Calculated properties

With DFT (PBE), we obtain for As substituting for Ge in GeSi2 [P-3m1] (1 in 8) a lattice parameter a of 3.937 Å, a lattice parameter c of 9.610 Å, a mean distance between the dopant and its 4 nearest neighbours of 2.476 Å and a volume change per atom of -0.196 %.
Calculations on cubic La3GdPt4Bi4 [P-43m, No. 215] with DFT (PBE) yield a lattice parameter a of 6.929 Å.
With DFT (PBEsol), we obtain for CuAu-type Ga0.5In0.5P a lattice parameter a of 3.988 Å and a lattice parameter c of 5.690 Å.
Calculations on triclinic Al4BAs4Sb [P1, No. 1] with DFT (PBEsol) yield a lattice parameter a of 3.924 Å, a unit cell dimension b of 5.637 Å and a lattice parameter c of 10.52 Å.
With DFT (PBEsol), we obtain for rhombohedral CSi3 [R3m, No. 160] a lattice parameter a of 3.292 Å and a lattice parameter c of 18.05 Å.
Calculations on a substitutional Ge impurity at the P site (site 1 of 3) in orthorhombic In6P5As [C222, No. 21] (10% Ge) with DFT (PBEsol) yield a lattice parameter a of 5.890 Å, a unit cell dimension b of 17.91 Å, a lattice parameter c of 5.902 Å, a mean distance between the dopant and its 4 nearest neighbours of 2.588 Å and a volume change per atom of 0.900 %.
With DFT (PBEsol), we obtain for orthorhombic ordered In0.25Ga0.5Al0.25Sb [Pmm2, No. 25] a lattice parameter a of 4.401 Å, a unit cell dimension b of 4.405 Å and a lattice parameter c of 12.43 Å.
With DFT (r2SCAN), we obtain for As substituting for Te in Pb2STe [R-3m] (14.3% As) a lattice parameter a of 4.414 Å, a lattice parameter c of 21.31 Å, a mean distance between the dopant and its 6 nearest neighbours of 3.006 Å and a volume change per atom of -1.830 %.
With DFT (LDA), we obtain for Ga substituting for Al in Ta3AlC2 [P63/mmc] (1 in 8) a lattice parameter a of 3.065 Å, a lattice parameter c of 18.98 Å, a mean distance between the dopant and its 12 nearest neighbours of 2.938 Å and a volume change per atom of -0.112 %.
With DFT (PBEsol), we obtain for trigonal Cu2HfP2 [P-3m1, No. 164] a lattice parameter a of 3.770 Å, a lattice parameter c of 6.084 Å, a ρ_calc of 8.151 g cm⁻³, an avg. NN distance rNN of 2.356 Å and a minimum interatomic distance of 2.284 Å. In the lab, Cu2HfP2 (P-3m1) shows a = 3.799, c = 6.16 Å (powder).
With DFT (PBE), we obtain for cesium silver indium chloride double perovskite [Fm-3m, No. 225] a lattice parameter a of 10.65 Å. Experimentally, it has a = 10.47 Å (cubic double perovskite (elpasolite), 300 K, powder XRD).
Calculations on orthorhombic ordered Zr0.5Ti0.5Si [Pmn21, No. 31] with DFT (PBE) yield a lattice parameter a of 3.727 Å, a unit cell dimension b of 6.773 Å, a lattice parameter c of 5.183 Å, a ρ_calc of 4.957 g cm⁻³, an avg. NN distance rNN of 2.545 Å and a minimum interatomic distance of 2.442 Å.
With DFT (PBE), we obtain for Si3CGe2 [I-4m2] a lattice parameter a of 3.655 Å, a lattice parameter c of 15.80 Å, a ρ_calc of 3.800 g cm⁻³, an avg. NN distance rNN of 2.212 Å and a minimum interatomic distance of 2.077 Å.
With DFT (PBEsol), we obtain for rhombohedral ordered SnS1.5Se0.5 [R-3m, No. 166] a lattice parameter a of 7.469 Å, a lattice parameter c of 17.86 Å, a ρ_calc of 4.763 g cm⁻³, an avg. NN distance rNN of 2.597 Å and a mean Se–neighbor distance (3 nearest neighbors) of 2.696 Å.
With PBE+D3(BJ), we obtain for a substitutional W impurity at the Mo site in hexagonal MoSTe [P63mc, No. 186] (1 in 8) a lattice parameter a of 3.314 Å, a lattice parameter c of 12.75 Å, a mean distance between the dopant and its 6 nearest neighbours of 2.564 Å and a volume change per atom of 0.116 %.
With DFT (PBE), we obtain for a substitutional O impurity at the N site (next to 4 Al) in orthorhombic InAl2N3 [Cmc21, No. 36] (8.33% O) a lattice parameter a of 3.258 Å, a unit cell dimension b of 17.27 Å, a lattice parameter c of 5.298 Å, a mean distance between the dopant and its 4 nearest neighbours of 2.027 Å and a volume change per atom of 1.285 %.
With DFT (PBEsol), we obtain for tetragonal ordered Si1.5Ge0.5C [I-4m2, No. 119] a lattice parameter a of 3.255 Å, a lattice parameter c of 14.84 Å, a ρ_calc of 3.820 g cm⁻³, an avg. NN distance rNN of 1.987 Å and a minimum interatomic distance of 1.918 Å.
Calculations on Hf4ZrC5 [C2/m] with DFT (PBEsol) yield a lattice parameter a of 10.83 Å, a unit cell dimension b of 3.267 Å, a lattice parameter c of 8.000 Å, a ρ_calc of 11.66 g cm⁻³, an avg. NN distance rNN of 2.303 Å and an angle β between the conventional lattice vectors a and c of 119.5 degrees.
Calculations on a substitutional Pb impurity at the Bi site (site 2 of 2) in a sheet of Bi2InSbTe6 (1 in 4) with DFT (PBEsol) yield a lattice parameter a of 4.270 Å, a unit cell dimension b of 7.423 Å, a thickness d from the bottommost to the topmost atom of 7.421 Å, a mean distance between the dopant and its 6 nearest neighbours of 3.166 Å and a relative change in area per atom of -0.553 %.
Calculations on scheelite zirconium germanate with DFT (PBEsol) yield a lattice parameter a of 4.872 Å, a lattice parameter c of 10.52 Å, a ρ_calc of 6.058 g cm⁻³, an avg. NN distance rNN of 1.849 Å and a minimum interatomic distance of 1.793 Å. As measured, it has a = 4.866, c = 10.55 Å (X-ray diffraction).
With DFT (PBEsol), we obtain for orthorhombic hafnium diboride [Cmmm, No. 65] a lattice parameter a of 3.129 Å, a unit cell dimension b of 5.422 Å, a lattice parameter c of 3.456 Å, a ρ_calc of 11.33 g cm⁻³, an avg. NN distance rNN of 2.038 Å and a mean Hf–neighbor distance (12 nearest neighbors) of 2.500 Å. When HfB2 (AlB2 type, P6/mmm) is measured, the density is 11.2 g/cm³ (X-ray density).
Calculations on a substitutional Ta impurity at the Zr site in trigonal Hf2ZrC3 [P-3m1, No. 164] (1 in 4) with DFT (PBE) yield a lattice parameter a of 3.285 Å, a lattice parameter c of 8.047 Å, a mean distance between the dopant and its 6 nearest neighbours of 2.283 Å and a volume change per atom of -1.432 %.
With DFT (r2SCAN), we obtain for Ta6GeSi [Pm-3] a lattice parameter a of 5.128 Å, a ρ_calc of 14.61 g cm⁻³, an avg. NN distance rNN of 2.622 Å and a mean Ge–neighbor distance (12 nearest neighbors) of 2.872 Å.
Calculations on a substitutional Fe impurity at the Mo site (site 2 of 3) in monoclinic ZrMo3Te8 [Pm, No. 6] (1 in 6) with rVV10 yield a lattice parameter a of 6.617 Å, a unit cell dimension b of 3.640 Å, a lattice parameter c of 13.57 Å, a mean distance between the dopant and its 8 nearest neighbours of 2.828 Å and a volume change per atom of -0.124 %.